WC run on yttrium trialuminide (YAl3) [Fm-3m, No. 225] (remark: doubtful) finished: mean Fermi velocity = 7.336 10⁵ m/s
rev-vdW-DF2 run on ZrTiGe2 [R-3m], -1.6% uniaxial strain along [0001] (remark: doubtful) finished: mean Fermi velocity = 3.887 10⁵ m/s
PW91 run on L11 PtCu finished: mean Fermi velocity = 7.593 10⁵ m/s, energy relative to the Cmmm structure = -58.82 meV/atom
PBEsol run on CsCl-type CuPd, -1% biaxial strain parallel to (001) finished: mean Fermi velocity = 3.664 10⁵ m/s, energy relative to the unstrained cell = 0.813 meV/atom, mean in-plane stress, positive in tension = -0.840 GPa
LDA run on LiCdAuSn [F-43m, No. 216] (remark: doubtful) finished: mean Fermi velocity = 10.46 10⁵ m/s
WC run on NiAg3 [P4/mmm, No. 123], -0.5% axial strain in the [110] direction finished: mean Fermi velocity = 5.423 10⁵ m/s
r2SCAN run on PbGeCO [P3m1, No. 156] finished: mean Fermi velocity = 2.918 10⁵ m/s
PBEsol run on HfZrN2 [P-6m2, No. 187], +0.8% axial strain in the [1-100] direction (remark: doubtful) finished: mean Fermi velocity = 4.751 10⁵ m/s
BLYP run on NiCu [P-6m2] finished: mean Fermi velocity = 3.487 10⁵ m/s
PBEsol run on IrCo2Al [Immm] finished: mean Fermi velocity = 2.300 10⁵ m/s, spin polarisation near the Fermi level = -53.50 %, largest spin moment on one atom = 1.537 μB
rev-vdW-DF2 run on 1T-titanium(IV) selenide finished: mean Fermi velocity = 3.748 10⁵ m/s
PBEsol run on Ti2SeS [Pmm2] finished: mean Fermi velocity = 2.289 10⁵ m/s
PBEsol run on B2 LuAu, +2% biaxial strain parallel to (001) finished: mean Fermi velocity = 7.016 10⁵ m/s, mean in-plane stress, positive in tension = 2.231 GPa
MS2 run on CoPdGeSi [Pmm2, No. 25] finished: mean Fermi velocity = 3.872 10⁵ m/s
PBE run on MnFeTe2 [P-3m1, No. 164], uniaxial [0001] strain of +1%, laterally clamped finished: mean Fermi velocity = 3.562 10⁵ m/s, largest spin moment on one atom = 3.567 μB
PBEsol run on B2 cobalt monoaluminide, under an applied pressure of 5 GPa (remark: doubtful) finished: mean Fermi velocity = 3.016 10⁵ m/s
PBE run on AuCu3-type ScIn3 [Pm-3m, No. 221], -1.5% biaxial strain parallel to (111) (remark: doubtful) finished: mean Fermi velocity = 5.659 10⁵ m/s
PBEsol run on CoZnOSe [P3m1, No. 156] finished: mean Fermi velocity = 2.134 10⁵ m/s, spin polarisation near the Fermi level = -73.75 %, largest spin moment on one atom = 2.338 μB, shear modulus (Hill average) = 15.04 GPa, Young's modulus (Hill average) = 42.64 GPa, elastic constant C11 = 101.4 GPa
LDA (VWN) run on BiPb [R-3m, No. 166] finished: mean Fermi velocity = 13.33 10⁵ m/s
r2SCAN run on SnSb [P4/mmm], +1.5% uniaxial strain along [110] (remark: doubtful) finished: mean Fermi velocity = 12.30 10⁵ m/s
PBEsol run on Heusler TiCo2Sn [Fm-3m, No. 225] finished: mean Fermi velocity = 3.092 10⁵ m/s, largest spin moment on one atom = 1.054 μB [experiment: ordered moment 1.03 μB (for Co, Moment per Co)]
PBE run on CdRuP2 [R3m] finished: mean Fermi velocity = 3.538 10⁵ m/s
r2SCAN run on LaIn2Sn [P4/mmm, No. 123] (remark: doubtful) finished: mean Fermi velocity = 6.104 10⁵ m/s
r2SCAN run on TlScTe2 [P4/mmm, No. 123] finished: mean Fermi velocity = 3.665 10⁵ m/s
PBEsol run on Nb2CN [P3m1, No. 156], -1.5% biaxial strain parallel to (0001) (remark: doubtful) finished: mean Fermi velocity = 3.462 10⁵ m/s, energy relative to the unstrained cell = 1.674 meV/atom
LDA run on Co2RuSi [Fm-3m, No. 225] finished: mean Fermi velocity = 1.705 10⁵ m/s, spin polarisation near the Fermi level = -57.26 %, largest spin moment on one atom = 1.092 μB
LDA run on MnZnTe2 [R3m, No. 160] (remark: not the ground state) finished: mean Fermi velocity = 2.170 10⁵ m/s, spin polarisation near the Fermi level = -45.07 %, largest spin moment on one atom = 3.993 μB
PBE run on NbRu [P4/mmm, No. 123] finished: mean Fermi velocity = 4.671 10⁵ m/s
PBEsol run on hcp lanthanum metal finished: mean Fermi velocity = 3.587 10⁵ m/s
rev-vdW-DF2 run on AlBNSb [P3m1, No. 156] (remark: doubtful) finished: mean Fermi velocity = 9.095 10⁵ m/s
vdW-DF-cx run on InGaBi2 [P-4m2, No. 115] finished: mean Fermi velocity = 6.377 10⁵ m/s
PBEsol run on In3Ga [Cmmm, No. 65], under an applied pressure of 3 GPa (remark: doubtful) finished: mean Fermi velocity = 11.04 10⁵ m/s